DFT results

PBE+D3(BJ) gives Zn2SSe (space group P3m1, trigonal) a calculated maximum bandgap in the neighbourhood of the Fermi energy of 1.551 eV and a calculated electronic gap between occupied and empty levels of 1.551 eV. GGA-PBE gives neutral Ge(Si) in Mg2GeSiO6 (space group R3, rhombohedral) (calculated in a cell of 40 atoms) a calculated maximum bandgap in the neighbourhood of the Fermi energy of 4.522 eV and a calculated electronic gap between occupied and empty levels of 4.522 eV. HSE06@PBE predicts that neutral V(Te) (next to 3 Bi and 3 Sn) in a sheet of SnBiSbTe4 (calculated in a cell of 28 atoms) has a calculated maximum bandgap in the neighbourhood of the Fermi energy of 0.370 eV and a calculated electronic gap between occupied and empty levels of 0.228 eV. mBJ predicts that alpha-cristobalite-like CO2 (space group P4_12_12, tetragonal) has a calculated maximum bandgap in the neighbourhood of the Fermi energy of 8.858 eV and a calculated electronic gap between occupied and empty levels of 8.858 eV. r²SCAN predicts that SnSi5C6 (space group P3m1, trigonal) has a calculated maximum bandgap in the neighbourhood of the Fermi energy of 1.241 eV and a calculated electronic gap between occupied and empty levels of 1.241 eV. GGA-PBEsol predicts that MgZn3O4 (space group Amm2, orthorhombic) has a calculated maximum bandgap in the neighbourhood of the Fermi energy of 1.106 eV and a calculated electronic gap between occupied and empty levels of 1.106 eV. In the lab, MgZn3O4 (alloy, P63mc) shows a band gap of 3.83 eV (film, optical absorption). HSE06 gives tetragonal GeO2 a calculated maximum bandgap in the neighbourhood of the Fermi energy of 3.538 eV and a calculated electronic gap between occupied and empty levels of 3.538 eV. As measured, it has an optical gap of 5.35 eV (rutile, direct-allowed transition). HSEsol predicts that In2Ga2P3As (space group Cmm2, orthorhombic) has a calculated maximum bandgap in the neighbourhood of the Fermi energy of 1.316 eV and a calculated electronic gap between occupied and empty levels of 1.316 eV. GGA-PBE gives GaAlN2 (space group Pmn2_1, orthorhombic) a calculated maximum bandgap in the neighbourhood of the Fermi energy of 2.909 eV and a calculated electronic gap between occupied and empty levels of 2.909 eV. GGA-PBEsol predicts that neutral V(Pb) (site 4 of 5) in Pb5HfTi4O15 (space group Cm, monoclinic) (calculated in a cell of 25 atoms) has a calculated maximum bandgap in the neighbourhood of the Fermi energy of 2.040 eV and a calculated electronic gap between occupied and empty levels of 0.000 eV. GGA-PBE gives rock-salt KCl (space group Fm-3m) a calculated maximum bandgap in the neighbourhood of the Fermi energy of 5.047 eV and a calculated electronic gap between occupied and empty levels of 5.047 eV. In experiments on it, the band gap is 8.5 eV (NaCl type). BLYP gives neutral Ga(i) in Ga2S2Te (space group I4_1md, tetragonal) (calculated in a cell of 30 atoms) a calculated maximum bandgap in the neighbourhood of the Fermi energy of 0.969 eV and a calculated electronic gap between occupied and empty levels of 0.000 eV.